Calculated properties

RuCuAl2 (space group P4/mmm), (110) surface, 4.3 Å film
functional: BLYP
near-Fermi-level density of states (DOS, window half-width ≈ 0.2 eV): 0.604 states/eV per atom

intermetallic KEuAu$_{2}$Al$_{2}$ (space group Cm, No. 8), (010) slab, 9.7 Å slab
functional: PBE
total magnetic moment per atom: 1.18 Bohr magnetons per atom

hafnium niobium nitride HfNbN$_{2}$ (space group P$\bar{6}$m2, No. 187), W$_\text{Nb}$ center, 25% W substitution
functional: r2SCAN
near-Fermi-level density of states (DOS, window half-width ≈ 0.4 eV): 0.355 states/eV per atom

ordered Hf$_{0.5}$Zr$_{0.5}$Se$_{2}$ (space group C2/m, No. 12), atomically thin sheet, 1-layer-thick film
functional: PBE+D3(BJ)
heat of formation: -1.23 eV atom⁻¹

yttrium sesquichloride (space group C2/m, No. 12), (010) slab, 7.7 Å slab
functional: PBE
theoretical lowest direct bandgap: 0.208 eV
lab value: Y2Cl3 (C2/m): optical gap = 1.14 eV (at room temperature, from optical reflectance, on a pressed powder)

cobalt nickel zirconium oxide CoNiZr$_{2}$O$_{6}$ (space group R3, No. 146)
functional: CHGNet 0.3.0 (machine-learned potential)
volume per atom: 11.9 Å3/atom

TiMoN (space group I-4m2), (100) surface, 4.2 Å film
functional: MACE-MPA-0 (machine-learned potential)
surface formation energy: 1.92 J m-2

ilmenite-type LN, Mo$_\text{Nb}$ center, substituted fraction x = 1/8
functional: WC
net magnetic moment of the simulation cell (spin only): 1 μB
maximum site-projected spin moment: 0.639 μB

SnSb2Te4 (space group R-3m), sheet, 1 layer
functional: PBEsol
CBM depth below vacuum: 4.37 eV

ordered CdS$_{0.4}$Se$_{0.2}$Te$_{0.4}$ (space group Cm, No. 8), neutral Vac$_\text{S}$ center (site 2 of 2), 30 atoms per supercell, pure elements as reference
functional: revTPSS
remark: doubtful: it includes the strain energy of another functional's geometry
formation enthalpy: 2.52 eV

indium scandium oxide InScO$_{3}$ (space group C2/m, No. 12), (001) slab, 13.3 Å slab
functional: PBE
CBM depth below vacuum: 3.83 eV

Hf3ZrGe2Si6 (space group C2)
functional: PBEsol
average distance from Hf to its 10 nearest neighbors: 2.815 Å
average distance from Zr to its 10 nearest neighbors: 2.820 Å

lithium chloride (space group Immm, No. 71), (110) biaxial strain, ε$_{∥}$ = +1.6%
functional: PBEsol
unit-cell parameter a: 3.551 Å
unit-cell parameter b: 3.636 Å
cell parameter along the c axis: 5.142 Å

Ti2HfCN2 (space group Imm2), neutral N vacancy (site 1 of 2), 30-atom cell
functional: PBEsol
near-Fermi-level density of states (DOS, window half-width ≈ 0.4 eV): 0.336 states/eV per atom

ordered Ta$_{0.5}$Nb$_{0.5}$P (space group Imm2, No. 44), (100) slab, 10.0 Å slab
functional: rSCAN
work function φ: 4.77 eV

GeSiN2O (space group P1), neutral N vacancy (next to 2 Ge and 1 Si), 30-atom cell
functional: mBJ
net magnetic moment of the simulation cell (spin only): 1 μB
maximum site-projected spin moment: 0.353 μB